Calculated properties

Be in P63/mmc, no. 194; rev-vdW-DF2; compression modulus: 121 GPa [experiment: bulk modulus 120.4 GPa (300 K)]
Hg4SeTe3 in P-4m2; r2SCAN; second-order elastic constant C44: 18.59 GPa; νH: 0.361; longitudinal acoustic velocity (polycrystalline average): 2.783 km s⁻¹; polycrystalline shear wave velocity: 1.297 km s⁻¹; ΘD (elastic): 134.2 K
In2Pt8Te in P4/mmm, no. 123; MACE-MPA-0 (machine-learned potential); compression modulus: 166 GPa
Na6CS in Pmmm, no. 47; PET-OMAD-S (machine-learned potential); V/N: 26.4 Å³/atom
Re2NbZr in C2/m, no. 12; r2SCAN; V/N: 16.8 Å³/atom
GdLiRb2Cl6 in Fm-3m, no. 225; PBE+U; V/N: 29.2 Å³/atom
GaS in R-3m, no. 166, +2.4% biaxial strain in the (0001) plane, other dimensions held; r2SCANh; calculated E_gap: 1.87 eV [experiment: GaS (3-layer polytype, R-3m): band gap 2.55 eV (film, room-temperature photoluminescence)]
zinc-blende AlAs in F-43m, -3% uniaxial strain along [111]; GW (G0W0 from PBE); calculated minimum direct energy gap: 2.377 eV [experiment: unstrained AlAs (cubic, F-43m): smallest direct gap 2.95 eV]
Zn2HgCd5Se8 in P3m1, no. 156, +2% uniaxial strain along [0001], other dimensions held; PBE; mean nearest-neighbor separation: 2.636 angstrom; distance from cadmium to the closest atom in its first coordination shell: 2.678 angstrom; longest center-to-vertex distance in the Cd coordination polyhedron: 2.716 angstrom
Sn3ZrS7Se in P3m1, no. 156; PBE+D3(BJ); hole eff. mass (directional harmonic avg.): 0.306 m_e
WCu in P4/nmm, +1.6% biaxial strain in the (100) plane; LAK; calculated E_gap: 0.00 eV
Sn4PdAu3 in P2/m, no. 10, -1% uniaxial strain along [100]; PBE; near-Fermi-level density of states (DOS, window half-width ≈ 0.2 eV): 0.347 states/eV per atom; strain energy: 0.793 meV per atom; applied uniaxial stress (σ > 0 for tension): -1.032 GPa
AlGa in R-3m, no. 166, -1.5% biaxial strain in the (10-10) plane; PBE; calculated E_gap: 0.00 eV
InAgCs2Br6 in P4/mmm, no. 123; PBEsol; near-Fermi-level density of states (DOS, window half-width ≈ 0.2 eV): 0.112 states/eV per atom
InNaB2C2 in P-3m1, no. 164, at 3 GPa; PBEsol; V/N: 10.6 Å³/atom
SiSn in C2/m, no. 12; r2SCAN; V/N: 27.0 Å³/atom
Al3YLa2O9 in P4/mmm, no. 123, +0.75% biaxial strain in the (001) plane; r2SCAN; strain energy: 1.518 meV per atom; mean in-plane stress (negative in compression): 3.014 GPa
Ta2O5 in Pbam, no. 55; PBE (remark: doubtful: it includes the strain energy of another functional's geometry); formation energy from the elements: -2.78 eV atom⁻¹ [experiment: Ta2O5 (phase not stated): formation enthalpy -488.8 kcal/mol (298 K, combustion calorimetry)]
HfZrSnS6 in P3m1; PET-OMAD-S+D3(BJ) (machine-learned potential); VRH shear modulus G: 30.66 GPa; VRH-averaged elastic modulus E: 75.66 GPa; second-order elastic constant C11: 138.1 GPa; second-order elastic constant C12: 32.16 GPa; second-order elastic constant C13: 18.36 GPa; second-order elastic constant C33: 56.15 GPa
Cd2SeSO8 in Amm2, no. 38, -1.6% biaxial strain in the (001) plane; PBE+D3(BJ); electron effective mass m*: 0.41 m_e
Zn2SSe in R3m, no. 160; PBEsol; theoretical density: 4.827 g/cm³; mean nearest-neighbor separation: 2.350 angstrom; lattice constant a: 3.888 angstrom; unit cell dimension c: 19.06 angstrom; mean distance between the zinc site and the 4 closest atoms: 2.383 angstrom
Mg4As2O9 in P-3, at 4 GPa; SevenNet-0 (machine-learned potential); V/N: 9.9 Å³/atom
AlIn2AsSb2 in P3m1, no. 156; PBEsol; lowest zone-centre optic mode frequency (negative when imaginary): 35.38 cm^-1
K2HgO2 in I4/mmm, -0.5% uniaxial strain along [110]; PBEsol; total (electronic + ionic) dielectric constant: 6.5